LDA run on cobalt(II) orthosilicate (Co2SiO4) in I-42m, no. 121 finished: D(E) averaged from about 0.2 eV below to about 0.2 eV above E_F = 0.622 states/eV per atom, spin polarization near E_F = -99.98 %, maximum spin magnetic moment on a single atom = 2.496 Bohr magnetons [lab value: Co2SiO4 (orthorhombic, Pnma): ordered moment 3.3 μB (for Co, 4.2 K)]
PBEsol run on Ta2MoTiSi4 in Pmm2, no. 25 finished: average volume per atom = 15.1 A^3/atom
r²SCAN run on fcc elemental silver finished: D(E) averaged from about 0.2 eV below to about 0.2 eV above E_F = 0.258 states/eV per atom, Fermi velocity averaged over the Fermi surface = 14.68 10⁵ m/s, arithmetic mean of the Voigt and Reuss shear moduli = 29.83 GPa, Hill Young's modulus E_H = 81.72 GPa, elastic constant C11 = 125.7 GPa, elastic constant C12 = 94.10 GPa [lab value: shear modulus 28 GPa (fcc), Young's modulus 83 GPa (fcc), C11 124 GPa (single crystal, 300 K), C12 90.7 GPa (fcc, single crystal, 298 K, adiabatic)]
PBEsol run on Lu2Sc2Si3 in P-6m2, no. 187, under 2 GPa finished: average volume per atom = 23.8 A^3/atom
mBJ run on YScAlN3 in Imm2, no. 44, biaxially strained by +3.6% in the (001) plane (remark: doubtful) finished: electron band mass = 0.44 m_e
AM05 run on RbBe2BO3F2 in R32, no. 155, lattice parameters set to KBe2BO3F2 values finished: calculated direct band gap = 6.599 eV [lab value: unstrained RbBe2BO3F2 (R32): optical gap 8.18 eV (UV absorption edge)]
HSE06@PBE run on lanthanum lutetium oxide (LaLuO3) in P3m1, no. 156, -0.8% [0001] uniaxial strain finished: calculated band gap = 5.98 eV [lab value: unstrained LaLuO3 (perovskite, Pnma): optical gap 5.6 eV]
MACE-MPA-0 (machine-learned potential) run on AgAl in R-3m, -2% uniaxial strain along [1-100] finished: E(ε) − E(0) = 1.226 meV atom⁻¹, tension-positive uniaxial stress = -1.195 GPa
LAK run on lead monoxide (PbO), 2D slab, uniaxial strain of +2% parallel to the shortest primitive vector (remark: doubtful: the cell isn't fully relaxed) finished: E(ε) − E(0) = 0.205 meV atom⁻¹, uniaxial membrane stress (negative in compression) = 0.030 N/m
TPSS run on GeCrTe3, 2D slab, +3.6% in-plane biaxial strain finished: magnetic moment per atom = 0.60 μB/atom
PBE+D3 run on HgTe in P3221, +1.5% biaxial strain in the (0001) plane (remark: without LO-TO splitting) finished: maximum zone-center phonon frequency (no LO-TO splitting) = 173 1/cm [lab value: HgTe (zinc blende, F-43m): highest zone-centre phonon 116 cm⁻¹ (film, 1.5 K, resonant Raman scattering)]
PBE run on ordered Ge1.5Si1.5N4 in P-6, no. 174 finished: average volume per atom = 11.8 A^3/atom
PBE run on LiCo6B4 in P-6m2, no. 187 finished: average volume per atom = 8.6 A^3/atom
PBE run on gallium vanadate (GaVO4) in Pmc21, no. 26 finished: hole eff. mass (directional harmonic avg.) = 2.644 m_e
PBE+U run on Li5VO4F in Cm, no. 8 finished: magnetic moment per atom = 0.00 μB/atom
r²SCAN run on CuAl3 in P4/mmm, no. 123 finished: ΔE_f = -0.10 eV per atom
PBE run on Co4NiSi10 in C2/m, no. 12 finished: ΔE_f = -0.46 eV per atom
r²SCAN run on ordered InTe0.5S0.5 in Fmmm, no. 69, biaxially strained by +1% in the (001) plane finished: lattice parameter a = 7.055 Å, lattice parameter b = 11.87 Å, lattice parameter c = 11.69 Å, crystal density = 5.287 g cm⁻³, ⟨d_NN⟩ = 2.839 Å, minimum first-shell coordination distance d_min of Te = 2.827 Å
PBEsol run on W2NbCN2 in Pm, no. 6 finished: ΔE_f = -0.51 eV per atom
LDA run on silicon dioxide (SiO2) in I41/amd, no. 141 (remark: doubtful: it includes the strain energy of another functional's geometry) finished: ΔE_f = -3.08 eV per atom [lab value: SiO2 (alpha, P3121): formation enthalpy -910.94 kJ/mol (298 K)]
PBE+D3(BJ) run on In5Sb4Bi in R3m, no. 160, biaxially strained by +1.6% in the (0001) plane finished: E(ε) − E(0) = 4.841 meV atom⁻¹, direction-averaged in-plane stress σ_ip (positive for tension) = 1.225 GPa
HSE06@PBE run on ordered Ge0.25Si0.75 in R3m, no. 160, under biaxial strain of +1.5% in the (0001) plane, other dimensions fixed finished: calculated band gap = 1.03 eV
r²SCAN run on CsCl-type IrAl finished: lattice parameter a = 2.994 Å, crystal density = 13.56 g cm⁻³, ⟨d_NN⟩ = 2.593 Å, minimum first-shell coordination distance d_min of Ir = 2.593 Å, d_max from Ir to its first coordination shell = 2.593 Å [lab value: a = 2.977 Å (B2), density 13.709 g/cm³ (X-ray)]
PBEsol run on MgZnSn2O6 in Pm finished: minimum first-shell coordination distance d_min of O = 2.005 Å, d_max from O to its first coordination shell = 2.263 Å
PET-OMAD-S (machine-learned potential) run on ordered Hf0.25Zr0.5Ti0.25O2 in P-42m, no. 111, under 2.5 GPa finished: average volume per atom = 10.6 A^3/atom
PBEsol run on InGaMgO4 in R3m, no. 160 (remark: without LO-TO splitting) finished: maximum zone-center phonon frequency (no LO-TO splitting) = 646 1/cm
r2SCAN+rVV10 run on GST124 (GeSb2Te4) in R-3m, no. 166 finished: average volume per atom = 29.3 A^3/atom
PBEsol run on Cu2MnGaSe4 in I-4, no. 82, +1% [001] uniaxial strain finished: D(E) averaged from about 0.2 eV below to about 0.2 eV above E_F = 0.311 states/eV per atom, spin polarization near E_F = 99.89 %, maximum spin magnetic moment on a single atom = 3.819 Bohr magnetons, E(ε) − E(0) = 0.222 meV atom⁻¹, tension-positive uniaxial stress = 0.381 GPa
PBEsol run on yttrium orthoaluminate (YAlO3) in R3m, no. 160 finished: frequency of the lowest Γ-point optical mode (negative values denote imaginary frequencies) = 195.8 1/cm, direction-averaged optical dielectric constant = 3.856, orientationally averaged refractive index in the long-wavelength limit = 1.964, optical birefringence (extraordinary minus ordinary) = -0.067 [lab value: YAlO3 (Pnma): refractive index 1.95 (single crystal, at 370 nm, Ce-activated), size of the birefringence 0.017 (single crystal, at 589 nm); YAlO3 (orthorhombic distorted perovskite (Pbnm), Pnma): electronic permittivity 3.7 (single crystal, along c, 300 K, spectroscopic ellipsometry)]
HSE06@PBE run on Rb3BiSbCl9 in P3m1, no. 156 finished: calculated band gap = 3.49 eV
PBEsol run on RuAl2 in I4/mmm, no. 139 finished: ΔE_f = -0.66 eV per atom
HSE06@PBE run on CsInCl2 in Cmcm finished: calculated direct band gap = 2.683 eV